DFT results

With DFT (r2SCAN), we obtain for Mg4Cu2SnGe (#187) an atomic volume of 19 Å³ per atom.

With DFT-PBEsol, we obtain for TaCo2B4 (Immm) a bulk modulus of 317 GPa.

With DFT (r2SCAN), we obtain for Ag2LaAs2 (#164) (on the lattice of Mg2LaAs2) a ρ_0λ along c of 17.54 10⁻¹⁶ Ω m².

With DFT (LDA), we obtain for Sb2S2Te (#166) (-0.75% biaxial strain in the (0001) plane) a theoretical lowest direct bandgap of 0.791 eV.

With PET-OMAD-S (machine-learned potential), we obtain for In2Ga2AlAs5 (R3m) (remark: without LO-TO splitting) a highest phonon wavenumber at q = 0 (without LO–TO splitting) of 354 cm^-1.

With DFT-PBEsol, we obtain for TiTaNbRu3 (P3m1) an atomic volume of 15 Å³ per atom.

Calculations on SrMnSnSb (#63) with HISS yield a net magnetic moment μ of 1.2 μB per atom.

With DFT-PBEsol, we obtain for AlSiP (R3m) a formation energy per atom of -0.3 eV atom⁻¹.

Calculations on CaTi2Ir2 (I4/mmm) with r2SCAN+SOC yield a DOS near E_F (about ±0.2 eV) of 0.683 states/eV per atom.

Calculations on MgHgZn2Te4 (#115) with DFT-PBEsol yield an atomic volume of 31 Å³ per atom.

With DFT-PBEsol, we obtain for stannite copper cadmium germanium selenide (+1.6% uniaxial strain along [100], other dimensions held) a total energy per atom referenced to zero strain of 1.556 meV per atom and a uniaxial stress σ (positive in tension) of 1.371 GPa.

Calculations on Ti3Zn2Ga (#123) with SevenNet-0 (machine-learned potential) yield a lowest optical-branch frequency at the BZ center (negative for an imaginary mode) of 88.85 cm^-1.

Calculations on Ta2PtPd (#65) with PET-OMat-S (machine-learned potential) yield an atomic volume of 16 Å³ per atom.

With DFT-PBEsol, we obtain for Mg2SeTe (#166) a lowest optical-branch frequency at the BZ center (negative for an imaginary mode) of 78.70 cm^-1, a one-third of the trace of the high-frequency dielectric tensor of 7.940, a directionally averaged lattice thermal conductivity κ_L at 300 K of 2.837 W/(m·K), a κ_ph(300 K) perpendicular to the c axis of 2.668 W/(m·K), a c-axis component of the lattice thermal conductivity tensor at 300 K of 3.176 W/(m·K) and a directionally averaged lattice thermal conductivity at 300 K without isotope scattering of 2.876 W/(m·K).

With rev-vdW-DF2, we obtain for Na2TaBiO6 (#146) (-0.8% biaxial strain in the (0001) plane) an atomic volume of 13 Å³ per atom.

Experimentally, BaVPO6 (P21/c) has a volume of 13.70 Å³/atom (diffraction). Calculations on BaVPO6 (#149) with MS1 yield an atomic volume of 13 Å³ per atom.

With DFT (r2SCAN), we obtain for NbNi (P4/nmm) a lowest optical-branch frequency at the BZ center (negative for an imaginary mode) of 162.6 cm^-1.

Calculations on Mg4HgSTe4 (R3m) with Hartree-Fock yield an atomic volume of 34 Å³ per atom.

Calculations on InGaAl2P4 (I-4) with PET-MAD-S 1.6 (machine-learned potential) yield a directionally averaged lattice thermal conductivity κ_L at 300 K of 26.25 W/(m·K), a κ_ph(300 K) perpendicular to the c axis of 27.61 W/(m·K), a c-axis component of the lattice thermal conductivity tensor at 300 K of 23.54 W/(m·K) and a directionally averaged lattice thermal conductivity at 300 K without isotope scattering of 26.52 W/(m·K).

Calculations on K3NaH2O2Cl2 (#6) with DSH yield a theoretical band-gap energy of 8.4 eV.

With DFT (r2SCAN), we obtain for Nb6AlSn (#200) a mass per unit volume of 8.094 g cm⁻³, a ⟨d_NN⟩ of 2.630 Å, a unit-cell edge length a of 5.245 Å and an avg. NN distance at the Al site (12 neighbors) of 2.911 Å.

With DFT-PBEsol, we obtain for Ca4AsSbO (I4mm) a hole eff. mass (directional harmonic avg.) of 0.291 m0, a G_H of 36.98 GPa, an E_Hill of 90.19 GPa, an elastic tensor component C11 of 116.2 GPa and an elastic tensor component C12 of 28.32 GPa.

Calculations on Mn3Cu (#221) (on the lattice of Mn3Pt) with DFT-PBEsol yield a DOS near E_F (about ±0.2 eV) of 1.749 states/eV per atom, a Fermi-surface average of v_F of 1.982 10⁵ m/s, a DOS spin polarization near E_F of 54.34 % and a max. atomic spin moment m_s of 0.683 μB.

With DD-PBE0, we obtain for Al4C2SSe (#82) a theoretical band-gap energy of 2.4 eV.

With BEEF-vdW, we obtain for Ba2SnPb3O6 (#1) a formation energy per atom of -1.8 eV atom⁻¹.

Calculations on RbLiWO4 (I-4) (-3.6% uniaxial strain along [001]) with DFT (r2SCAN) yield a total energy per atom referenced to zero strain of 2.018 meV per atom and a uniaxial stress σ (positive in tension) of -1.049 GPa.

In experiments on unstrained Al4CO4 (Cmc21), the volume is 12.46 Å³/atom (diffraction). Calculations on Al4CO4 (Cmc21) (-0.5% biaxial strain in the (001) plane) with r2SCAN+D3(BJ)-ATM yield an atomic volume of 12 Å³ per atom.

With r2SCAN+D4, we obtain for SrCu2SiS3Se (#1) (+1.6% biaxial strain in the (001) plane, other dimensions held) a theoretical lowest direct bandgap of 1.810 eV.

Calculations on LaZnGa (Imm2) with hybrid DFT (HSE06) yield a formation energy per atom of -0.6 eV atom⁻¹.

Calculations on GaBAsSb (#24) with revTPSS yield a hole eff. mass (directional harmonic avg.) of 0.143 m0.

With rVV10, we obtain for MoSbBi (I4/mmm) (at 1 GPa) a unit-cell edge length a of 3.280 Å, a unit-cell edge length c of 28.92 Å, a mass per unit volume of 9.110 g cm⁻³, a ⟨d_NN⟩ of 2.919 Å, a minimum first-shell coordination distance d_min of Bi of 3.108 Å and a maximum first-shell Bi–neighbour separation r_max of 3.280 Å.

Calculations on NaHfZrN3 (#12) with DFT-PBEsol yield an atomic volume of 13 Å³ per atom.